1. Zr3Ga3Al in C2/m: PBEsol ΔHf -0.6 eV per atom
2. monoclinic InGa2Al2B3P8 in P2, no. 3: MACE-MPA-0 (machine-learned potential) volume per atom 18 Å³/atom
3. InSbSeTe2, neutral vacant Te site (next to 3 In) in a sheet, 35 atoms per supercell: r2SCAN (remark: doubtful) VBM depth below vacuum 4.7 eV
4. Sc4GeS2 in P21/m: PBEsol density of states N(E) averaged over approximately EF ± 0.4 eV 0.635 states/eV per atom
5. tetragonal WRu5Si4 in P4/mmm, no. 123: PBEsol density of states N(E) averaged over approximately EF ± 0.4 eV 0.315 states/eV per atom
6. tetragonal Ca2ZnNAs in P4/mmm, no. 123, Sn incorporated on the As sublattice, 1 of 6 replaced: r2SCAN substitution energy E_sub 1.7 eV
7. orthorhombic Sc6Au5Ga in Cmmm, no. 65, (010)-oriented surface, 21.4 Å thin film: r²SCAN+SOC computed energy band gap 0.0 eV
8. Ba3Ir4Ge16 in Fmmm: PBEsol density of states N(E) averaged over approximately EF ± 0.4 eV 0.443 states/eV per atom
9. Y2SnN in P63/mmc: PBEsol ΔHf -1.3 eV per atom
10. orthorhombic CuSiO3 in Pmma, no. 51: r²SCAN0 (remark: not the ground state; doubtful) computed max. energy gap near EF 5.402 eV; vs measured: CuSiO3 (dehydrated dioptase, R-3): band gap 3.52 eV (powder, 300 K, UV-VIS reflectance)
11. tetragonal RhCo4Al5 in P4/mmm, no. 123: PBEsol stiffness matrix element C33 326.4 GPa, stiffness matrix element C44 143.5 GPa, Poisson's ratio (Hill) 0.254, polycrystalline longitudinal sound velocity 7.227 km/s, polycrystalline transverse sound velocity 4.153 km/s, θD^el 605.8 K
12. tetragonal Al in I4/mmm, no. 139, Ru on a lattice site, 1.56% Ru doping: TM density of states N(E) averaged over approximately EF ± 0.4 eV 0.378 states/eV per atom